First-principles data

Task: estimate the DFT (PBEsol) result for tetragonal Hf₂Ba₃O₇ (space group I4/mmm) (remark: without LO-TO splitting).
Answer: ω_max(Γ) 672 cm^-1

Q: What does r2SCAN meta-GGA give for trigonal ordered Sn₀.₀₆₂₅Ge₀.₇₅Si₀.₁₈₇₅ (space group P3m1) (remark: without LO-TO splitting)?
A: The ω_max(Γ) is 397 cm^-1.

Task: estimate the MACE-MPA-0 (machine-learned potential) result for B19 PtV (under uniaxial strain of +1.6% in the [010] direction, other dimensions fixed) (remark: without LO-TO splitting).
Answer: ω_max(Γ) 208 cm^-1

Q: What does r2SCAN meta-GGA give for Ge2Sn4SiC (space group Amm2) (+0.8% uniaxial strain along [100])?
A: The average volume per atom is 25 Å³ per atom.

Task: estimate the r2SCAN meta-GGA result for tetragonal Pd₂CuMg (space group P4/mmm).
Answer: average band velocity magnitude at E_F 7.933 10⁵ m/s

Task: estimate the DFT (PBEsol) result for aluminum arsenide (AlAs) (under biaxial strain of -1% in the (111) plane).
Answer: lowest optical-branch frequency at the BZ center (negative for an imaginary mode) 357.6 cm^-1, direction-averaged optical dielectric constant 9.472, n_avg (long-wavelength limit, mean over directions) 3.078 and signed birefringence (n_ε − n_ω) 0.021
Experiment gives unstrained AlAs (F-43m) an electronic permittivity of 8.16 and a refractive index of 3.2 (300 K).

Q: What does BEEF-vdW give for L12 AgPt₃ (space group Pm3̄m)?
A: The formation energy from the elements is 0.0 eV per atom.

Task: estimate the PET-MAD-S 1.6+D3(BJ) (machine-learned potential) result for RbLiCdS2 (space group I-4m2).
Answer: average volume per atom 24 Å³ per atom

Q: What does MS1 give for Pt2NiIn (space group P4/mmm)?
A: The density of states within about 0.2 eV of the Fermi energy is 0.473 states/eV per atom, the average band velocity magnitude at E_F is 4.012 10⁵ m/s, the near-E_F spin polarization is -47.38 % and the largest local magnetic moment (spin contribution) is 0.797 μB.

Task: estimate the DFT (PBEsol) result for rhombohedral ordered Ca₀.₂Sr₀.₈ (space group R3̄m) (remark: doubtful).
Answer: ρ_ab (phonon-limited, 300 K) 38.34 uOhm cm, c-axis resistivity due to electron-phonon scattering at 300 K 36.23 uOhm cm, λ 0.193 and average distance an electron travels between collisions at 300 K 14.08 nm

Q: What does PET-MAD-S 1.6 (machine-learned potential) give for rhombohedral In₆Au₂AgNi₃ (space group R3̄) (under biaxial strain of +3% in the (0001) plane)?
A: The lowest optical-branch frequency at the BZ center (negative for an imaginary mode) is 49.56 cm^-1.

Task: estimate the HSE06 hybrid DFT result for GePb2SiC3Sn (space group P1).
Answer: computed band gap 0.4 eV

Q: What does LAK give for tetragonal GaPt₂Zr₂Sb (space group I4̄2d)?
A: The computed band gap is 1.4 eV.

Task: estimate the MS-PBEl result for monoclinic Au₄Cr (space group C2/m) (under biaxial strain of +4.5% in the (001) plane).
Answer: total magnetic moment per atom 0.0 μB/atom

Q: What does HSE06 hybrid DFT give for hexagonal CuPdCd₂P₂ (space group P6̄m2)?
A: The computed band gap is 0.0 eV.

Q: What does r2SCAN+rVV10 give for hexagonal MnCd₂S₃ (space group P6₃mc) (remark: not the ground state)?
A: The largest local magnetic moment (spin contribution) is 4.459 μB.

Task: estimate the evGW@r2SCAN result for trigonal Ga₅InAs₆ (space group P31m).
Answer: computed band gap 1.2 eV

Q: What does PET-OMat-S (machine-learned potential) give for rhombohedral AlGa₂B₂P₅ (space group R3m)?
A: The G_VRH is 61.48 GPa, the isotropic Young's modulus in the Voigt–Reuss–Hill (VRH) scheme is 152.9 GPa, the C11 is 176.5 GPa, the C12 is 51.33 GPa, the C13 is 52.33 GPa and the C33 is 237.3 GPa.

Q: What does DFT (PBEsol) give for La2Ni2ON3 (space group Fmmm)?
A: The density of states within about 0.4 eV of the Fermi energy is 0.770 states/eV per atom, the G_VRH is 85.28 GPa, the isotropic Young's modulus in the Voigt–Reuss–Hill (VRH) scheme is 219.4 GPa, the highest phonon frequency at q = 0 for the cell used in the calculation is 687.5 cm^-1, the Voigt-Reuss-Hill Poisson ratio ν_VRH is 0.286 and the polycrystalline longitudinal elastic wave velocity v_l is 6.204 km s⁻¹.

Q: What does r2SCAN meta-GGA give for orthorhombic ordered BaSe₀.₂₅Te₀.₇₅ (space group Cmmm) (under biaxial strain of +1.6% in the (001) plane)?
A: The first-shell Te bond distance (max.) is 3.599 Å and the relative change in the (001) interplanar spacing is -1.131 %.

Task: estimate the TM result for monoclinic Mg₆Ca₃Sr₂Ba (space group C2/m).
Answer: formation energy from the elements 0.0 eV per atom

Task: estimate the PET-MAD-S 1.6+D3(BJ) (machine-learned potential) result for Ba4Se3Te (space group I4/mmm).
Answer: G_VRH 23.66 GPa, isotropic Young's modulus in the Voigt–Reuss–Hill (VRH) scheme 58.87 GPa, C11 89.71 GPa, C12 12.25 GPa, C13 12.48 GPa and C33 91.42 GPa

Task: estimate the MACE-MPA-0 (machine-learned potential) result for monoclinic MgCa₂N₂ (space group C2/m) (under biaxial strain of +0.5% in the (001) plane).
Answer: lowest optical-branch frequency at the BZ center (negative for an imaginary mode) 139.2 cm^-1

Q: What does PET-OMAD-S (machine-learned potential) give for zinc-blende SiGe (space group F-43m) (+3.6% uniaxial strain along [001], other dimensions held) (remark: without LO-TO splitting)?
A: The ω_max(Γ) is 390 cm^-1.
Measurements on Si0.5Ge0.5 (diamond-type random alloy, Fd-3m) find a highest zone-centre phonon of 490 cm⁻¹ (film, 300 K, Raman scattering).